First-principles data

KTP-type RbGeO(PO4) | r²SCAN | volume per atom 12.9 Å^3/atom
vanadium(III) oxyfluoride (VOF) (P21/c, monoclinic) | GGA-PBE | crystal density 4.25 g cm⁻³ | energy relative to the most stable decomposition products 1 meV per atom | cohesive energy of the solid 5.76 eV atom⁻¹ | DOS at the Fermi level 0.56 per eV per atom [experimental value: VOF (rutile, P42/mnm): density 4.46 g/cm³ (directly observed density)]
hydrated lime (Ca(OH)2) (C2/c, monoclinic) | HSE | volume per atom 9.9 Å^3/atom [experimental value: Ca(OH)2 (P-3m1): volume 10.96 Å³/atom (diffraction)]
KAuTe (P63/mmc) | HSE06+D3 | volume per atom 28.6 Å^3/atom [experimental value: volume 30.36 Å³/atom (diffraction)]
Mg2Ni3GaO8 (R3m), double counting: following, kelvin: 600 | PBEsol+DMFT at 600 K | magnetic-ion contribution to the states at the poorer edge of the DMFT gap (0 if there is no gap or a wide band sets it) 0.0 %
delafossite CuCoO2 | r²SCAN | modulus of rigidity 78 GPa | tensile modulus 207 GPa
CsRbS (P4/nmm, tetragonal) | r²SCAN | crystal density 3.55 g cm⁻³ | energy relative to the most stable decomposition products 29 meV per atom
Al2TeS2 (Cmc21, orthorhombic) | HSEsol | net magnetization 0.00 Bohr magnetons per atom
CsPdTl (P4/nmm, tetragonal) | r²SCAN | net magnetization 0.00 Bohr magnetons per atom
CaNi3 (R-3m) | GGA-PBEsol | maximum local magnetic moment 0.36 μ_B | saturation magnetization 0.16 T | Fermi-level spin polarization magnitude 25 % | energy change from FM to the most stable non-FM ordering 5 meV per magnetic atom
CaYCrO4 (Cmc21, orthorhombic) | r2SCAN+U | enthalpy of formation -3.19 eV atom⁻¹
LiLa2IrO6 (P21/c) | a test of r2SCAN's magnetic order (no splitting calculated) | average altermagnetic spin splitting (HSE06) 0.000 eV